Task: estimate the DFT (PBEsol) result for a (100)-oriented slab of ordered Ca3Ga0.5Al0.5 (approximately 13 Å in thickness, {110}-oriented in the parent tetragonal frame, zinc in place of the outermost aluminum).
Answer: calculated band gap 0.00 eV

Q: What does HSE12s give for In4Rh3 (space group No. 166)?
A: The calculated band gap is 0.00 eV.

Q: What does hybrid DFT (HSE06) give for Zn2Pd2La (space group No. 69)?
A: The calculated band gap is 0.00 eV.

Q: What does hybrid DFT (HSE06) give for a (11-20) slab of SnCoMg2 (space group No. 194) (thickness t = 8.8 Å)?
A: The calculated band gap is 0.00 eV.

Q: What does DFT (r2SCAN) give for a (10-11) slab of Ni7Nb6 μ phase (thickness t = 8.2 Å)?
A: The calculated band gap is 0.00 eV.

Q: What does r2SCAN+SOC give for the (101) surface of Ca2LaAu2 (space group P4/mbm) (7.6 Å film)?
A: The calculated band gap is 0.00 eV.

Q: What does HSE06+D3(BJ) give for Ti2Zr3HfS4Se8 (space group No. 1)?
A: The calculated band gap is 0.81 eV.

Q: What does MS-B86bl give for a (100)-oriented slab of Y2Ge3N4O3 (~8 Å thick, indexed on the ordered crystal's axes, outermost N replaced by As)?
A: The calculated band gap is 0.60 eV.

Q: What does hybrid DFT (HSE06) give for La2H5 (space group No. 141)?
A: The calculated band gap is 0.00 eV.

Q: What does DFT (r2SCAN) give for VCaB4 (space group No. 191)?
A: The calculated band gap is 0.00 eV.

Q: What does HISS give for Y2Ca3SrO6 (space group No. 8)?
A: The calculated band gap is 0.00 eV.

Q: What does hybrid DFT (HSE06) give for RhMnHfGe (space group No. 216)?
A: The calculated band gap is 0.92 eV.

Q: What does PBEsol+DMFT give for a (100)-oriented slab of WTaO4 (approximately 8 Å in thickness, {001}-oriented in the parent tetragonal frame, niobium in place of the outermost tantalum)?
A: The calculated band gap is 0.00 eV.

Task: estimate the hybrid DFT (HSE06) result for a (100) slab of Li2KSbSe4 (space group No. 121) (thickness t = 3.5 Å).
Answer: calculated band gap 2.86 eV

Q: What does hybrid DFT (HSE06) give for Ni4Zr2HfGe2Si2 (space group No. 71)?
A: The calculated band gap is 0.00 eV.

Task: estimate the hybrid DFT (HSE06) result for the (010) surface of Ca2RhGeSn (space group C2/m) (8.8 Å film).
Answer: calculated band gap 0.00 eV

Task: estimate the HSEsol result for a (100) slab of RhTa8 (space group No. 139) (thickness t = 9.7 Å).
Answer: calculated band gap 0.00 eV

Q: What does HSEsol give for the (010) surface of KAuSe (space group Cmcm) (12.2 Å film)?
A: The calculated band gap is 2.76 eV.

Q: What does hybrid DFT (HSE06) give for MgZr3Ir2NiGa2 (space group Amm2)?
A: The calculated band gap is 0.00 eV.

Q: What does HSE06+D3(BJ) give for NbF4 (space group No. 139)?
A: The calculated band gap is 0.00 eV.

Task: estimate the r2SCAN+rVV10 result for a (100) slab of ZrScMg (space group No. 129) (thickness t = 8.0 Å).
Answer: calculated band gap 0.00 eV

Task: estimate the hybrid DFT (HSE06) result for a (311)-oriented slab of Ag (approximately 10 Å thick, with Pd on the outermost Ag sites).
Answer: calculated band gap 0.00 eV

Task: estimate the DFT (r2SCAN) result for a (101) slab of RhLaAsF (space group No. 129) (thickness t = 7.3 Å) (remark: doubtful: the gap is so narrow that the bands may be crossed or inverted).
Answer: calculated band gap 0.10 eV

Task: estimate the AM05 result for the (101) surface of scheelite-type LuVO4 (space group I41/a) (13.5 Å film).
Answer: calculated band gap 2.89 eV
In the lab, bulk LuVO4 (I41/amd) shows a band gap of 3.79 eV (normal-incidence reflectance maximum).